Simulation summary

- NbBe2B2 [I4/mmm]: r2SCAN, harmonic r2SCAN frequency of the lowest optical mode at Γ (negative values denote imaginary frequencies) 351 1/cm, r2SCAN maximum zone-center phonon frequency without the nonanalytic correction 820 1/cm, DFT (r2SCAN) frequency of the lowest-lying period-doubling lattice mode (imaginary taken as negative) 152 1/cm, phonon ω_min (r2SCAN, negative if imaginary, else 0) 0 1/cm, upper limit of the r2SCAN phonon spectrum 820 1/cm, phonon DOS centroid (r2SCAN) 485 1/cm
- Ca4HF8 [R-3m]: r2SCAN, harmonic r2SCAN frequency of the lowest optical mode at Γ (negative values denote imaginary frequencies) 108 1/cm, r2SCAN maximum zone-center phonon frequency without the nonanalytic correction 4595 1/cm, DFT (r2SCAN) frequency of the lowest-lying period-doubling lattice mode (imaginary taken as negative) 76 1/cm, phonon ω_min (r2SCAN, negative if imaginary, else 0) 0 1/cm, upper limit of the r2SCAN phonon spectrum 4595 1/cm, phonon DOS centroid (r2SCAN) 329 1/cm
- Ti2O3S [C2, #5]: r2SCAN, harmonic r2SCAN frequency of the lowest optical mode at Γ (negative values denote imaginary frequencies) 29 1/cm, r2SCAN maximum zone-center phonon frequency without the nonanalytic correction 1027 1/cm, DFT (r2SCAN) frequency of the lowest-lying period-doubling lattice mode (imaginary taken as negative) -31 1/cm, phonon ω_min (r2SCAN, negative if imaginary, else 0) -31 1/cm, upper limit of the r2SCAN phonon spectrum 1030 1/cm
- 2H-WS2 [P63/mmc]: r2SCAN+rVV10, harmonic r2SCAN frequency of the lowest optical mode at Γ (negative values denote imaginary frequencies) 25 1/cm, r2SCAN maximum zone-center phonon frequency without the nonanalytic correction 442 1/cm, DFT (r2SCAN) frequency of the lowest-lying period-doubling lattice mode (imaginary taken as negative) 18 1/cm, phonon ω_min (r2SCAN, negative if imaginary, else 0) 0 1/cm, upper limit of the r2SCAN phonon spectrum 442 1/cm, phonon DOS centroid (r2SCAN) 285 1/cm; vs experimental value: highest zone-centre phonon 438.3 cm⁻¹ (powder, 300 K, infrared reflectance)
- ScVGeH [I4/mmm]: r2SCAN, harmonic r2SCAN frequency of the lowest optical mode at Γ (negative values denote imaginary frequencies) 158 1/cm, r2SCAN maximum zone-center phonon frequency without the nonanalytic correction 1045 1/cm, DFT (r2SCAN) frequency of the lowest-lying period-doubling lattice mode (imaginary taken as negative) 36 1/cm, phonon ω_min (r2SCAN, negative if imaginary, else 0) 0 1/cm, upper limit of the r2SCAN phonon spectrum 1045 1/cm, phonon DOS centroid (r2SCAN) 408 1/cm
- LiCuO [F-43m]: r2SCAN, harmonic r2SCAN frequency of the lowest optical mode at Γ (negative values denote imaginary frequencies) -125 1/cm, r2SCAN maximum zone-center phonon frequency without the nonanalytic correction 371 1/cm, DFT (r2SCAN) frequency of the lowest-lying period-doubling lattice mode (imaginary taken as negative) -83 1/cm, phonon ω_min (r2SCAN, negative if imaginary, else 0) -125 1/cm, upper limit of the r2SCAN phonon spectrum 445 1/cm
- Lu(OH)3 [P63/m]: r2SCAN, harmonic r2SCAN frequency of the lowest optical mode at Γ (negative values denote imaginary frequencies) 112 1/cm, r2SCAN maximum zone-center phonon frequency without the nonanalytic correction 3798 1/cm, DFT (r2SCAN) frequency of the lowest-lying period-doubling lattice mode (imaginary taken as negative) 48 1/cm, phonon ω_min (r2SCAN, negative if imaginary, else 0) 0 1/cm, upper limit of the r2SCAN phonon spectrum 3802 1/cm, phonon DOS centroid (r2SCAN) 893 1/cm
- o-holmium manganite, element: O: harmonic phonons (r2SCAN, with PBEsol+U's Born charges) r2SCAN frequency of the lowest optical mode at Γ (negative values denote imaginary frequencies) 80 1/cm, r2SCAN maximum zone-center phonon frequency without the nonanalytic correction 640 1/cm, DFT (r2SCAN) frequency of the lowest-lying period-doubling lattice mode (imaginary taken as negative) 70 1/cm, phonon ω_min (r2SCAN, negative if imaginary, else 0) 0 1/cm, upper limit of the r2SCAN phonon spectrum 684 1/cm, phonon DOS centroid (r2SCAN) 335 1/cm; vs experimental value: highest zone-centre phonon 615 cm⁻¹ (powder, polarized micro-Raman at room temperature)
- Re3SnAs6 [I4/mmm, #139], element: Sn: r2SCAN+rVV10, harmonic r2SCAN frequency of the lowest optical mode at Γ (negative values denote imaginary frequencies) 88 1/cm, r2SCAN maximum zone-center phonon frequency without the nonanalytic correction 283 1/cm, DFT (r2SCAN) frequency of the lowest-lying period-doubling lattice mode (imaginary taken as negative) 69 1/cm, phonon ω_min (r2SCAN, negative if imaginary, else 0) 0 1/cm, upper limit of the r2SCAN phonon spectrum 287 1/cm, phonon DOS centroid (r2SCAN) 188 1/cm
- LiTlO2 [I4_1/amd, #141]: r2SCAN, harmonic r2SCAN frequency of the lowest optical mode at Γ (negative values denote imaginary frequencies) 45 1/cm, r2SCAN maximum zone-center phonon frequency without the nonanalytic correction 455 1/cm, DFT (r2SCAN) frequency of the lowest-lying period-doubling lattice mode (imaginary taken as negative) 16 1/cm, phonon ω_min (r2SCAN, negative if imaginary, else 0) 0 1/cm, upper limit of the r2SCAN phonon spectrum 553 1/cm, phonon DOS centroid (r2SCAN) 237 1/cm
- ullmannite-type IrSbS, element: Sb: r2SCAN, harmonic r2SCAN frequency of the lowest optical mode at Γ (negative values denote imaginary frequencies) 110 1/cm, r2SCAN maximum zone-center phonon frequency without the nonanalytic correction 358 1/cm, DFT (r2SCAN) frequency of the lowest-lying period-doubling lattice mode (imaginary taken as negative) 72 1/cm, phonon ω_min (r2SCAN, negative if imaginary, else 0) 0 1/cm, upper limit of the r2SCAN phonon spectrum 359 1/cm, phonon DOS centroid (r2SCAN) 212 1/cm
- LuBe2Si2 [I4/mmm, #139]: r2SCAN, harmonic r2SCAN frequency of the lowest optical mode at Γ (negative values denote imaginary frequencies) 71 1/cm, r2SCAN maximum zone-center phonon frequency without the nonanalytic correction 492 1/cm, DFT (r2SCAN) frequency of the lowest-lying period-doubling lattice mode (imaginary taken as negative) -53 1/cm, phonon ω_min (r2SCAN, negative if imaginary, else 0) -62 1/cm, upper limit of the r2SCAN phonon spectrum 506 1/cm